Computed values

1. SnCu (Cmcm, #63): r2SCAN V/N 18.2 Å³ per atom; vs experimental value: SnCu (P63/mmc): volume = 19.33 Å³/atom (diffraction)
2. Cd$_{6}$Zn$_{2}$Se$_{5}$Te$_{3}$ (P3m1, #156): PBEsol incompressibility 49 GPa
3. BaMgCu$_{2}$ (R$\bar{3}$m, #166), on the lattice of BaMgAu2: SOGGA frequency of the lowest Γ-point optical mode (negative values denote imaginary frequencies) 58.70 1/cm
4. InGa$_{2}$Al$_{3}$Sb$_{6}$ (P3m1, #156), -2% biaxial strain in the (11-20) plane: r2SCAN strain perpendicular to the (11$\bar{2}$0) plane 1.299 %
5. Sn6As5P (Cm): HSE06 calculated electronic band gap 0.55 eV
6. CdZn$_{2}$Te$_{3}$ (Cmc2$_{1}$, #36): PET-MAD-S 1.6 (machine-learned potential) V/N 30.6 Å³ per atom
7. NiPdZn$_{10}$ (C2/m, #12): PET-OMat-S (machine-learned potential) (remark: without LO-TO splitting) ω$_{max}$(Γ) 208 1/cm
8. LaTiAs (P4/nmm): PET-MAD-S 1.6 (machine-learned potential) C$_{44}$ 35.78 GPa, Poisson's ratio (Voigt–Reuss–Hill average) 0.275, longitudinal sound velocity v$_{l}$ (polycrystalline) 4.037 km s⁻¹, shear sound speed (polycrystalline) 2.249 km s⁻¹, Debye temperature from elastic wave velocities 263.1 K